Calculated properties

r²SCAN gives NaScSn2O6 (R3, #146) an average volume per atom of 12 Å³/atom.
MACE-MPA-0 (machine-learned potential) gives CaCO3 (P-1) an average volume per atom of 13 Å³/atom. Experimentally, it has a volume of 12.03 Å³/atom (295 K, diffraction).
r²SCAN predicts that Hf4ZrC5 (I4/mmm, #139) has an average volume per atom of 13 Å³/atom.
GGA-PBEsol gives Cs2MgBr3Cl (Immm, #71) an average volume per atom of 34 Å³/atom.
GGA-PBEsol gives Ni3PdCu (Cmcm) an average volume per atom of 11 Å³/atom.
PET-OMat-S (machine-learned potential) predicts that Mn2Co3Si (Cmmm, #65) has an average volume per atom of 11 Å³/atom.
SevenNet-0 (machine-learned potential) predicts that ZnAg (Fd-3m, #227) has an average volume per atom of 17 Å³/atom. In experiments on ZnAg (Pm-3m), the volume is 15.72 Å³/atom (diffraction).
HSE predicts that YbAsO4 (ytterbium orthoarsenate) (I41/amd, #141) has an average volume per atom of 13 Å³/atom. When it is measured, the volume is 12.64 Å³/atom (293 K, diffraction).
r²SCAN predicts that In10Sn4Bi (I4/m, #87) has an average volume per atom of 31 Å³/atom.
PET-MAD-S 1.6 (machine-learned potential) predicts that SrAu2SnSe2S2 (C2) (remark: doubtful: it relaxed to a cell whose proportions differ from the given one's by over 8%) has an average volume per atom of 28 Å³/atom.
GGA-PBEsol gives CrB-type niobium monoboride an average volume per atom of 11 Å³/atom. In the lab, it shows a volume of 11.39 Å³/atom (diffraction).
GGA-PBEsol predicts that Ta3In (P4/mmm, #123) has an average volume per atom of 18 Å³/atom.
HSE gives Ag3PTe4 (Pmn21, #31) an average volume per atom of 31 Å³/atom.
r²SCAN gives MoRhPt (I4mm, #107) an average volume per atom of 15 Å³/atom.
HSE predicts that MgNiO3 (R-3, #148) has an average volume per atom of 9 Å³/atom.
PET-OMat-S (machine-learned potential) gives Mg6SSe5 (C2/m, #12) an average volume per atom of 20 Å³/atom.
r2SCAN+D3(BJ) predicts that SnTiPtSe6 (P312) has an average volume per atom of 24 Å³/atom.
SevenNet-0 (machine-learned potential) gives Ce2SO3 (Pn-3m) an average volume per atom of 16 Å³/atom.
PET-MAD-S 1.6 (machine-learned potential) gives Hf2Ru (P4/mmm, #123) an average volume per atom of 19 Å³/atom.
HSE gives AgGaSeSO8 (Cm, #8) an average volume per atom of 14 Å³/atom.
GGA-PBEsol gives FeB2 (iron diboride) (P63/mmc, #194) an average volume per atom of 8 Å³/atom. Experiment gives FeB2 (P6/mmm) a volume of 8.12 Å³/atom (diffraction).
GGA-PBEsol gives Ru4Pt3 (I4/mmm) an average volume per atom of 14 Å³/atom.
BLYP gives Zr6RuIn2 (P-62m, #189) an average volume per atom of 23 Å³/atom.
r²SCAN predicts that Ti2Nb4Mo8AlAg (C2/m, #12) has an average volume per atom of 16 Å³/atom.